Computed values

CHGNet 0.3.0 (machine-learned potential) gives Hg$_2$ZnTe$_3$ [Imm2, #44] (+3% axial strain in the [010] direction) (remark: doubtful: it relaxed to a cell whose proportions differ from the given one's by over 8%) an elastic strain energy of 0.129 meV per atom and a uniaxial stress (+ tensile, − compressive) of 0.015 GPa.
GGA-PBEsol predicts that CoCu [P$\bar{6}$m2, #187] has a near-Fermi-level density of states (DOS, window half-width ≈ 0.2 eV) of 1.037 states/eV per atom, a mean Fermi speed of 3.133 10⁵ m/s, a spin polarisation near the Fermi level of -66.11 % and a maximum site-projected spin moment of 1.580 μ_B.
DFT-LDA predicts that VLiI2F [P2/m] has a maximum site-projected spin moment of 2.677 μ_B.
GGA-PBEsol predicts that Ga$_3$P$_2$As [P3m1, #156] has a mass density of 4.574 g/cc, a nearest-neighbor distance averaged over all atoms of 2.368 Å, a length of lattice vector a of 3.897 Å, a lattice parameter c of 9.549 Å and a mean bond length between the Ga site and its 4 nearest neighbours of 2.387 Å.
GGA-PBEsol gives SiZrO$_4$ [Cmmm, #65] a cell volume per atom of 10.2 Å³/atom. Experiment gives SiZrO4 (I41/amd) a volume of 10.94 Å³/atom (diffraction).
GGA-PBEsol gives NiSi$_2$ [Fm$\bar{3}$m, #225] (uniaxial [110] strain of -2.25%, laterally clamped) a near-Fermi-level density of states (DOS, window half-width ≈ 0.2 eV) of 0.297 states/eV per atom, a mean Fermi speed of 6.282 10⁵ m/s, an elastic strain energy of 5.407 meV per atom and a uniaxial stress (+ tensile, − compressive) of -6.017 GPa.
GGA-PBE predicts that Co3DyAs2 [C2/m] has a cell volume per atom of 14.5 Å³/atom.
MACE-MPA-0 (machine-learned potential) predicts that HgSiN$_2$ [P3m1, #156] (ε$_{biax}$ = -1.2% in the (11$\bar{2}$0) plane) has a cell volume per atom of 12.4 Å³/atom.
GGA-PBE predicts that SnZrSe$_4$ [I$\bar{4}$, #82] has a CBM effective mass of 0.72 m_e.
r²SCAN gives beta-Si$_3$N$_4$ (relaxed from P63/m) (remark: doubtful: it includes the strain energy of another functional's geometry) an energy per atom referenced to the I$\bar{4}$3d structure of -97.57 meV per atom.
GGA-PBEsol gives RuCo$_4$Ni$_2$ [Cm, #8] (ε$_{biax}$ = -0.8% in the (010) plane) a near-Fermi-level density of states (DOS, window half-width ≈ 0.2 eV) of 1.336 states/eV per atom, a spin polarisation near the Fermi level of -26.55 %, a maximum site-projected spin moment of 1.542 μ_B, an elastic strain energy of 2.078 meV per atom and a mean in-plane stress σ$_∥$ (positive = tensile) of -3.530 GPa.
GGA-PBE predicts that Na2TaNbN4 [C2/m] has a length of lattice vector a of 11.54 Å, a unit-cell parameter b of 3.136 Å, a lattice parameter c of 5.432 Å, a mass density of 6.432 g/cc, a nearest-neighbor distance averaged over all atoms of 2.216 Å and an interaxial angle β in the conventional cell of 99.02 °.
MACE-MPA-0+D3(BJ) (machine-learned potential) predicts that MgLu$_2$S$_4$ [I$\bar{4}$2d, #122] has a heat of formation of -1.98 eV per atom.
GGA-PBE gives HfZrSe4 [I-4m2] (-1.5% uniaxial strain along [001]) a min. optical phonon freq. at Γ (imag. as negative) of -27.98 1/cm.
MACE-MPA-0 (machine-learned potential) predicts that In2GaAs3 [P3m1] has a C44 of 19.78 GPa, a polycrystalline Poisson's ratio ν (Hill average) of 0.315, a H$_V$ (empirical estimate) of 3.342 GPa, an isotropic aggregate V$_P$ of 3.968 km s⁻¹, a S-wave velocity of the polycrystalline material of 2.061 km s⁻¹ and a Debye temperature (elastic) of 226.6 K.
PET-OMat-S (machine-learned potential) predicts that AgInTe2 [P-4m2] (remark: without LO-TO splitting) has a maximum zone-center phonon frequency (no LO-TO splitting) of 162 1/cm. In experiments on AgInTe2 (I-42d), the highest zone-centre phonon is 168 cm⁻¹ (far-infrared reflectivity).
SCAN gives CdCoO$_2$ [P4/mmm, #123] (remark: not the ground state) a net magnetization of 0.75 μB per atom.
GW (G0W0 from PBEsol) gives MgAlSe$_2$I [P2/m, #10] ([001]–[010] shear strain: +1.8%) a computed E$_g$ of 2.11 eV.
PET-OMAD-S+D3(BJ) (machine-learned potential) gives HgBr [I4/mmm] a min. optical phonon freq. at Γ (imag. as negative) of 32.43 1/cm.
PET-OMat-S (machine-learned potential) gives ordered InP$_{0.6}$As$_{0.4}$ [R3m, #160] a heat of formation of -0.23 eV per atom.
MACE-MPA-0 (machine-learned potential) predicts that ordered Ge$_{0.5}$Si$_{0.5}$O$_2$ [Cc, #9] has a cell volume per atom of 16.5 Å³/atom.
GGA-PBEsol predicts that TiZr2HfSi4 [Pmm2] has a near-Fermi-level density of states (DOS, window half-width ≈ 0.2 eV) of 0.407 states/eV per atom.
PBE0 gives cubic CdS [F$\bar{4}$3m, #216] (ε$_{biax}$ = +0.75% in the (110) plane) a computed E$_g$ of 2.55 eV. In experiments on unstrained CdS (sphalerite, F-43m), the band gap is 2.42 eV (298 K).
GGA-PBEsol gives SrSc$_2$HfO$_6$ [Pmc2$_1$, #26] (remark: doubtful) a reciprocal of the direction-averaged inverse hole effective mass of 1.623 m_e.
DFT-LDA predicts that NiPS$_3$ [C2/m, #12] ((001) biaxial strain, ε$_∥$ = +1.5%, ε$_⊥$ = 0) has a net magnetization of 0.00 μB per atom.
PET-MAD-S 1.6 (machine-learned potential) gives GeSb2Se2Te2 [I-4m2] a cell volume per atom of 29.6 Å³/atom.
DFT-LDA gives BiGaO$_2$Te [I4mm, #107] (at the lattice parameters of BiInO$_2$Te) a nearest-neighbor distance averaged over all atoms of 2.384 Å and a mean bond length between the Ga site and its 4 nearest neighbours of 2.067 Å.
optB88-vdW predicts that alpha-Bi$_2$SeO$_5$ (+0.5% axial strain in the [001] direction) has a CBM effective mass of 0.61 m_e.
GGA-PBEsol predicts that Na2TiMoO6 [R3] (+1.5% biaxial strain in the (0001) plane) has a length of lattice vector a of 5.476 Å, a lattice parameter c of 13.29 Å, a mass density of 4.127 g/cc, a nearest-neighbor distance averaged over all atoms of 1.953 Å, a shortest center-to-vertex distance in the Na coordination polyhedron of 2.466 Å and a d$_{max}$ from Na to its first coordination shell of 2.556 Å.
GGA-PBEsol predicts that KCaF3 [Pm-3m] (remark: without LO-TO splitting) has a maximum zone-center phonon frequency (no LO-TO splitting) of 429 1/cm.
r2SCANh gives Si [C2/m, #12] (ε$_{biax}$ = +1.6% in the (001) plane) (remark: doubtful: the step to a band edge, which was taken from another method's bands, may not hold here) a computed E$_g$ of 0.70 eV. When unstrained Si (cubic, Fd-3m) is measured, the band gap is 1.12 eV (298 K).
DFT-LDA predicts that SrBaHf2O6 [P4/mmm] has a mass density of 8.310 g/cc, a nearest-neighbor distance averaged over all atoms of 2.198 Å, a length of lattice vector a of 4.077 Å, a lattice parameter c of 8.152 Å and a mean bond length between the Ba site and its 12 nearest neighbours of 2.908 Å.